Calculated properties

LAK predicts that perite BiClO2Pb has a theoretical minimum direct band gap of 2.805 eV. In experiments on it, the optical gap is 2.45 eV (at an unstated temperature, by diffuse reflectance, on a powder).